Computed values

NaGeSbO5 (C2/c)
functional: r²SCAN
volume: 12.3 Å³ per atom
observed: volume = 12.21 Å³/atom (diffraction)

silver cadmium tin telluride (Ag2CdSnTe4) (I-4)
functional: r2SCAN+rVV10
volume: 33.4 Å³ per atom

K3Na(SO4)2 (P-3m1)
functional: r²SCAN
volume: 14.4 Å³ per atom
observed: volume = 14.59 Å³/atom (diffraction)

Ba4Fe4O11 (P1)
functional: r2SCAN+U
volume: 13.9 Å³ per atom

zirconium iron germanide (ZrFe6Ge4) (R-3m)
functional: r²SCAN
volume: 13.7 Å³ per atom

double perovskite Sr2CaTeO6
functional: r²SCAN
volume: 13.9 Å³ per atom
observed: volume = 13.91 Å³/atom (diffraction)

intermetallic Ti4TaRe (C2/m)
functional: r²SCAN
volume: 16.6 Å³ per atom

Ca3GeN3 (R-3)
functional: r²SCAN
volume: 16.1 Å³ per atom